First-principles data

PbCd₂SeTe₂ in Cm, monoclinic; PBE0; theoretical band-gap energy 2.4 eV
β-ZnP₂ in P2₁/c, monoclinic; HSE06@PBE; theoretical lowest direct bandgap 1.455 eV [observed: band gap 1.6 eV (beta, monoclinic, exciton optical spectroscopy)]
Si₅CGe₄ in Imm2, orthorhombic, (100) surface plane, t_film = 5.6 Å; DFT (PBE); work function φ 4.6 eV
4H-Ge, neutral Geᵢ, 32-atom cell, chemical potentials of the pure elements; DFT (PBE) (remark: doubtful); energy of formation 2.5 eV
Zn₆SeS₂Te₃ in P31m, trigonal, Ga(Zn) (next to 2 S, 1 Se and 1 Te), substitution level 1/18; DFT (PBEsol); theoretical E_LUMO − E_HOMO 0.000 eV
Na₂BrCl in P4/mmm, tetragonal; SevenNet-l3i5 (machine-learned potential); polycrystalline shear modulus in the Voigt-Reuss-Hill approximation 11.62 GPa; polycrystalline Young's modulus (Hill) 29.44 GPa; alloy formation enthalpy from the Fm-3m parent compounds NaBr and NaCl 11.38 meV atom⁻¹; isotropic Poisson ratio (VRH) 0.266; longitudinal wave velocity of the polycrystalline aggregate 3.717 km s⁻¹; polycrystalline shear wave velocity 2.098 km s⁻¹
LaCuAl₃ in I4mm, tetragonal, (100) surface plane, t_film = 10.6 Å; DFT (r2SCAN) (remark: doubtful: it includes the strain energy of another functional's geometry); surface energy per unit area 1.4 J/m^2
SrZrO3 in Imma; DFT (PBEsol); mean atomic volume 14 A^3/atom [observed: SrZrO3 (Pnma): volume 13.79 Å³/atom (diffraction)]
Y₃Ni₂PdAl₃ in P-6, hexagonal; DFT (PBEsol); density of states N(E) averaged over approximately EF ± 0.4 eV 0.693 states/eV per atom; alloy formation enthalpy from the P-62m parent compounds YNiAl and YPdAl -6.731 meV atom⁻¹
PbZnSSe in P3m1, trigonal, (11-20) surface plane, t_film = 3.9 Å; DFT-LDA (remark: doubtful: the cells may differ in a second way, such as a distortion that only some of them made, so their differences needn't come from the stated change); theoretical band-gap energy 2.4 eV
InGaSSe in R3m, neutral S vacancy, 28-atom cell; PBE+D3; theoretical maximum bandgap in the neighbourhood of the Fermi energy 0.515 eV; theoretical E_LUMO − E_HOMO 0.515 eV
SiO₂ in C2, monoclinic, Ge(Si) (site 2 of 3), substitution level 1/8; DFT (PBEsol); a 7.700 angstrom; b-axis length 12.09 angstrom; cell length c 4.959 angstrom; average of the 4 shortest interatomic distances from the doping site 1.739 angstrom; volumetric strain based on volume per atom 1.299 %
Mg₃ZnO₄ in Pm-3m, cubic; DFT (PBE); density 4.307 g/cm^3; mean nearest-neighbor separation 2.136 angstrom; a 4.273 angstrom; mean bond length at the Zn site for 6-fold coordination 2.136 angstrom; mean bond length at the Mg site for 6-fold coordination 2.136 angstrom
PbSnTe₂ in P4/mmm, tetragonal; vdW-DF2; theoretical E_LUMO − E_HOMO 0.178 eV
SnS₂ in I-42d, tetragonal, (110) surface plane, t_film = 13.6 Å; HSE06@PBE; theoretical band-gap energy 2.6 eV [observed: bulk SnS2 (hexagonal, P-3m1): band gap 2.3 eV]
VMn in Pm-3m, cubic, (110) surface plane, t_film = 9.9 Å; revPBE (remark: doubtful); density of states N(E) averaged over approximately EF ± 0.2 eV 0.847 states/eV per atom
InGaZnO4 in Imma; DFT (PBEsol); a 6.048 angstrom; b-axis length 6.187 angstrom; cell length c 8.656 angstrom; density 6.437 g/cm^3; mean nearest-neighbor separation 2.022 angstrom; mean bond length at the In site for 6-fold coordination 2.153 angstrom [observed: InGaZnO4 (amorphous): density 5.9 g/cm³ (film, X-ray reflectivity)]
LaAlO₃ in I4/mcm, tetragonal, neutral v(O) (site 2 of 2), cell size N_atoms = 40; DFT (PBE); theoretical maximum bandgap in the neighbourhood of the Fermi energy 2.171 eV; theoretical E_LUMO − E_HOMO 1.163 eV [observed: undoped LaAlO3 (perovskite, R-3c): band gap 5.6 eV]
SbBr₃ in C2/m, monoclinic, nanosheet, 4-layer slab; PBE+D3(BJ); valence band maximum below the vacuum level 6.5 eV
LiCoO2 in P4/mmm, (110) surface, 4.2 Å film; PBE+U; total magnetic moment per atom 1.0 μB per atom
HfTiO4 in C2/m, (001) surface, 7.2 Å film; MACE-MPA-0 (machine-learned potential); surface energy per unit area 1.7 J/m^2
LiSi2N3 in Cmc21, neutral Si vacancy, 36-atom cell, from the pure elements; r²SCAN+D4 (remark: doubtful: it includes the strain energy of another functional's geometry); energy of formation 11.7 eV
Ga₅P₄As in Cm, monoclinic; DFT-LDA; theoretical band-gap energy 0.9 eV [observed: GaP0.8As0.2 (alloy, F-43m): band gap 2.06 eV (polycrystal, indirect, photovoltaic and luminescence)]
ScGaAlN₃ in P3m1, trigonal, neutral v(Ga), cell size N_atoms = 24; DFT (PBE); average outward relaxation of the first-neighbor shell around the defect 0.098 angstrom; maximum displacement of a host atom from its unrelaxed position 0.119 angstrom
Ta2O5 in Pmmn, (010) surface, 19.7 Å film; DFT (PBEsol); valence band maximum below the vacuum level 5.7 eV
InAlN₂ in P3m1, trigonal; DFT (PBE); a 3.335 angstrom; cell length c 5.495 angstrom; density 5.330 g/cm^3; mean nearest-neighbor separation 1.967 angstrom; minimum atomic pair distance r_min 1.878 angstrom
rocksalt CsCl in Fm-3m, cubic, (110) surface plane, t_film = 7.5 Å; HSE06+D3(BJ); valence band maximum below the vacuum level 6.2 eV [observed: CsCl (Pm-3m): ionisation energy 7.71 eV (photoelectric threshold)]
SnBi₂Te₄, I(Te) (6-fold site) in a sheet, x_I = 25%; DFT (r2SCAN) (remark: doubtful); work function φ 3.9 eV
Cd₂Zn₃S₄Se in R3m, rhombohedral, (11-20) surface plane, t_film = 4.0 Å; DFT-LDA; conduction band minimum below the vacuum level 3.8 eV
Ga₃AsSb₂ in Cmc2₁, orthorhombic, (110) surface plane, t_film = 12.4 Å; r²SCANh+D4; theoretical lowest direct bandgap 1.740 eV
Hf₂SnS₆, neutral v(S) (next to 1 Hf and 2 Sn) in a sheet, cell size N_atoms = 27; DFT (PBEsol) (remark: doubtful); valence band maximum below the vacuum level 5.9 eV
Ca₂Au₂Pb in P4/mbm, tetragonal, Cd(Pb), substitution level 1/6; DFT (PBE) (remark: doubtful: it includes the strain energy of another functional's geometry); energy of substitution 0.1 eV